Computed values

| Formula | Space group | Theory | Bulk modulus [GPa] | measured |
|---|---|---|---|---|
| wulfenite (MoPbO4) | - | BEEF-vdW | 60 | bulk modulus 64 GPa (scheelite, 298 K, isothermal, K' fixed at 4, high-pressure X-ray diffraction) |
| perovskite ScSmO3 | - | r2SCAN+D4 | 180 | - |
| CsCl-type MgY | - | RPBE | 40 | bulk modulus 42 GPa (Voigt average from measured stiffnesses) |
| wurtzite ZnS | P6_3mc | DFT (PBEsol) | 79 | bulk modulus 76.4 GPa (single crystal) |